| Formula | Symmetry | Case | Method | V/N [A^3/atom] | lab value |
|---|---|---|---|---|---|
| orthorhombic VOsP | Pnma | no spin | DFT (r2SCAN) | 13.2 | - |
| orthorhombic CsTbSiS4 | P212121 | - | r²SCAN+rVV10 | 26.4 | volume 26.80 Å³/atom (diffraction) |
| tetragonal BeSiP2 | P-4m2 | - | DFT-PBE | 16.8 | - |
| TlMnSe2 | P-3m1 | - | DFT (r2SCAN) | 24.1 | - |